First-principles data

At the WC level, K₂HN₃C₃O₃ (Cmcm) shows a calculated widest gap near the Fermi level of 4.537 eV and a calculated gap between filled and empty levels of 4.537 eV. When K2HN3C3O3 (Cmcm) is measured, the optical gap is 4.94 eV (UV absorption cut-off edge).

According to DFT-HSE06, the (100) facet of W₄Mn (I4/m) (6.9 Å film) (remark: doubtful: it includes the strain energy of another functional's geometry) has a surface energy of 3.25 J/m².

According to DFT-r2SCAN, a neutral Se-on-Mo antisite (site 1 of 3) in Mo3SnS6Se2 (P3m1) (36-atom cell, from the pure elements) (remark: doubtful: it includes the strain energy of another functional's geometry) has a formation energy of 5.44 eV.

At the BEEF-vdW level, MnFe₃Ni₂ (P4mm) (remark: doubtful: it includes the strain energy of another functional's geometry) shows a formation energy of 0.07 eV per atom.